| compound | space group | case | lab value | functional | remark | result |
|---|---|---|---|---|---|---|
| GaAl3Sb4 | R3m | (11-20) surface, 8.7 Å film | - | PBEsol | - | VBM depth below vacuum 4.8 eV |
| Pt5Rh3 | I4/mmm | - | - | PBE | doubtful | alloy formation energy referenced to the Fm-3m phases of rhodium and platinum -12.74 meV per atom |
| Hg2Zn2S3Se | P3m1 | - | - | PET-MAD-S 1.6 (machine-learned potential) | - | compression modulus 60 GPa |
| CdMgZn2Se4 | P-42m | neutral Cd-on-Zn antisite, 32-atom cell | - | PBE | - | mean radial displacement of the defect's first coordination shell (positive outward) 0.160 Å; largest host-atom relaxation distance 0.160 Å |
| beta-GaAlO3 (100) | - | 17.3 Å slab | - | LDA | - | electron affinity (EA) 3.8 eV |
| Li2CdSiGe2 | R3m | Pb dopant on a Li site (site 2 of 2), sublattice concentration 1/8 | - | PBE | - | lattice parameter a 4.460 Å; c-axis lattice parameter 21.30 Å; average of the 10 shortest interatomic distances from the doping site 3.109 Å; relative change in volume per atom 5.518 % |
| GeSiO4 (010) | P2_12_12 | 9.4 Å slab | - | HSE06@PBE | - | VBM depth below vacuum 8.7 eV |
| CsNaF2 (11-20) | R-3m | 9.5 Å slab | - | PBE | - | surface energy 0.1 J/m2 |
| CuMgS2 | C2/m | - | - | PBEsol | - | enthalpy of formation -0.7 eV atom⁻¹ |
| SnSiGe (010) | Cm | 6.3 Å film with H-terminated surfaces | - | PBE0 | - | electron affinity (EA) 2.7 eV |
| Fe5Co4Ni | P4/mmm | - | - | PBEsol | - | lattice parameter a 2.820 Å; c-axis lattice parameter 13.80 Å |
| AlTaO4 | C2/c | - | AlTaO4 (C2/m): volume = 11.73 Å³/atom (diffraction) | PBEsol | - | V/N 9 A^3/atom |
| Pb3Sn2Se2Te3 | Imm2 | (010) surface, 6.3 Å film | - | HSE06 | - | calculated E_gap 1.1 eV |
| Sr2Pb3 (100) | P4/mbm | 8.4 Å slab | - | MACE-MPA-0 (machine-learned potential) | - | surface energy 0.5 J/m2 |
| Ge (110) | Ia-3 | 4.9 Å film with H-terminated surfaces | - | PBEsol | - | centre-to-centre vertical distance between the film's highest and lowest atoms other than hydrogen 4.713 Å; shortest distance between non-H atoms 2.414 Å |
| L12 Ni3Pt | Pm-3m | - | - | PBE | - | N(E) within ~0.4 eV of EF 1.502 states/eV per atom; near-EF spin polarization -57.51 %; max. atomic spin moment ms 0.729 μ_B; orientationally averaged unscreened plasma frequency 6.418 eV; orientationally averaged ρλ figure of merit 5.021 10⁻¹⁶ Ω m²; alloy formation energy referenced to the Fm-3m phases of nickel and platinum -72.78 meV per atom |
| PdNiGe2 | Pmm2 | - | - | PET-OMat-S (machine-learned potential) | - | compression modulus 122 GPa |
| YScGa2O6 | R3 | - | - | PBE | - | electron effective mass 0.40 mₑ |
| W2Mo | P-3m1 | neutral Mo-on-W antisite, 27-atom cell | - | vdW-DF-C09 | - | N(E) within ~0.4 eV of EF 0.530 states/eV per atom |
| rhombohedral BiAlO3 (11-20) | - | 8.0 Å slab | - | r²SCAN | doubtful: it includes the strain energy of another functional's geometry | surface energy 1.4 J/m2 |
| NaLi3C2O6 | C2/m | - | - | PBE | - | calculated E_gap 4.0 eV |
| NiFe | P4mm | - | NiFe (P4/mmm): volume = 11.49 Å³/atom (diffraction) | MACE-MPA-0 (machine-learned potential) | - | V/N 11 A^3/atom |
| MgSc2GeO6 (010) | P2_1/c | 10.6 Å slab | - | HSE06 | - | VBM depth below vacuum 7.4 eV |
| Si5GeN8 | Cc | - | - | HSE06@PBE | - | calculated largest spacing between adjacent energy levels near the Fermi level 5.810 eV; calculated gap between the highest occupied and lowest unoccupied levels 5.810 eV |
| AlCu (110) | P4/mmm | 11.8 Å slab | - | PET-OMAD-S (machine-learned potential) | - | surface energy 1.3 J/m2 |
| wurtzite CdO (10-10) | - | 12.4 Å slab | - | LDA | - | VBM depth below vacuum 5.9 eV |
| BaIr2P2 | I4/mmm | - | a = 3.946, c = 12.572 Å (ThCr2Si2-type tetragonal, ceramic, 300 K, powder XRD) | PBEsol | - | lattice parameter a 3.940 Å; c-axis lattice parameter 12.51 Å |
| GaTaO4 (110) | I4_1/amd | 6.8 Å slab | bulk GaTaO4 (P2/c): band gap = 4.61 eV (powder, diffuse reflectance) | HSE06@PBE | - | calculated E_gap 4.8 eV |
| SnGe (100) | C2/m | 16.1 Å slab | - | r²SCAN+rVV10 | - | N(E) within ~0.2 eV of EF 0.406 states/eV per atom |
| ZrTiO4 | P2_1 | Nb dopant on a Ti site, sublattice concentration 1/4 | - | PBE | - | lattice parameter a 5.050 Å; cell parameter along the b axis 5.133 Å; c-axis lattice parameter 5.219 Å; average of the 7 shortest interatomic distances from the doping site 2.073 Å; relative change in volume per atom 1.192 % |
| Mn2Fe3 | Immm | - | - | PBE | doubtful | N(E) within ~0.2 eV of EF 1.198 states/eV per atom; near-EF spin polarization -9.57 %; max. atomic spin moment ms 1.713 μ_B |
| Na2LiTe3 (100) | Cmcm | 21.1 Å slab | - | PET-MAD-S 1.6 (machine-learned potential) | - | surface energy 0.3 J/m2 |